Benchmark for ZrMnP (Pnma)

Net moment: lab: 0.6333 μB (saturation moment per atom, orthorhombic TiNiSi-type, single crystal, 50 K, magnetometry); 0.633 μB/atom (at 50 K, by magnetometry, on a single crystal) | calculated: PBE 0.647 μB/atom; r2SCAN 0.7 μB/atom; HSE06 0.789 μB/atom; PBEsol 0.621 μB/atom; HSE12 0.947 μB/atom